Simulation summary

Within PBEsol, Pt3Ir2Co5 in P3m1 (+1.5% biaxial strain in the (0001) plane) is found to have a volume of 13.1 A^3/atom. copper(II) oxide (CuO) in No. 14 (lattice parameters set to AgO values) was studied in r2SCAN, where its DOS near E_F (about ±0.4 eV) equals 0.824 states/eV per atom. Pd6Cu in No. 148 was studied in r2SCAN, where its mass per unit volume equals 11.49 g/cm^3, its mean distance to the closest neighbouring atom equals 2.695 Å, its lattice parameter a equals 7.249 Å, its lattice constant c equals 6.691 Å and its average of the 12 shortest interatomic distances from the Pd site equals 2.739 Å. ZrWS3Se in Pm (+1.5% uniaxial strain along [001]) was studied in HSE06, where its calculated band gap equals 0.00 eV. CsAgAu2Se2 in C2/m (+1.6% biaxial strain in the (001) plane) was studied in r2SCAN, where its calculated band gap equals 1.91 eV. SnCl3F3Si in No. 12 was studied in SevenNet-l3i5+D3(BJ) (machine-learned potential), where its volume equals 24.4 A^3/atom. Within r2SCAN, Ta2W3N5 in No. 38 (10 GPa) is found to have a DOS near E_F (about ±0.2 eV) of 0.362 states/eV per atom. InGa4AlN6 in No. 143 (under uniaxial strain of -1% in the [0001] direction) was studied in LDA, where its volume equals 11.7 A^3/atom. Within MS0, CeLi2In in No. 123 is found to have an E_f of -0.06 eV per atom. Within r2SCAN+D3(BJ), C8H6I4 in No. 2 is found to have a harmonic mean of the directional hole effective masses of 1.203 m₀. AgCoCu2Al6 in No. 156 was studied in LAK, where its DOS near E_F (about ±0.2 eV) equals 0.180 states/eV per atom. AgCuF6 in No. 149 (strained +2.4% in shear between [1-100] and [0001]) was studied in PBEsol, where its E_strain equals 0.999 meV per atom and its τ equals 1.085 GPa. Within HSE06+D3, BiZnPTe in No. 166 (biaxial ε_∥ = -0.5%, (0001) plane) is found to have a lattice parameter a of 4.110 Å, a lattice constant c of 41.90 Å, a mass per unit volume of 7.038 g/cm^3, a mean distance to the closest neighbouring atom of 2.726 Å, a d_min(Bi–first shell) of 2.981 Å and a longest Bi–X distance (X = first-shell neighbor) of 3.064 Å. Within PET-OMat-S (machine-learned potential), TaV3Co4Si4 in No. 6 is found to have a volume of 12.4 A^3/atom. ZnAlInS2Te2 in No. 5 was studied in PBEsol, where its harmonic mean of the directional hole effective masses equals 0.291 m₀. Within PET-OMat-S (machine-learned potential), face-centered cubic vanadium metal is found to have a volume of 13.9 A^3/atom. Experimentally, V (Im-3m) has a volume of 13.85 Å³/atom (300 K, diffraction). Within r2SCAN, Ni9Al2Si in P4/mmm (at 1.5 GPa) is found to have a volume of 10.7 A^3/atom. Within PBEsol, Ru2In3Pb in No. 47 is found to have a DOS near E_F (about ±0.4 eV) of 0.592 states/eV per atom and a relative energy E_rel (reference: Fmmm ordering) of 0.441 meV per atom. Within SevenNet-l3i5 (machine-learned potential), TiMoCo8Al2 in No. 156 (remark: without LO-TO splitting) is found to have a highest-frequency Γ mode without LO–TO splitting of 374 cm⁻¹. Within PBEsol, ScNi4Zn in No. 216 (biaxial ε_∥ = +0.75%, (001) plane) is found to have a DOS near E_F (about ±0.2 eV) of 0.645 states/eV per atom, an E_strain of 1.090 meV per atom and a mean in-plane normal stress in the tension-positive convention of 1.861 GPa. GeSSe in No. 186 was studied in rev-vdW-DF2, where its softest optical mode frequency at q = 0 (negative if unstable) equals 31.48 cm⁻¹. MgInCoCl6 in P312 was studied in r2SCAN, where its E_f equals -1.29 eV per atom. TaRuCoGa in No. 216 was studied in PBEsol+DMFT, where its largest lasting magnetic moment of any d shell in the paramagnetic regime equals 0.558 Bohr magnetons, its largest instantaneous d-electron local moment equals 1.485 Bohr magnetons and its QP mass enhancement equals 1.739. Within MS-PBEl, Ga6N3P2As in No. 25 is found to have a DOS near E_F (about ±0.4 eV) of 0.057 states/eV per atom.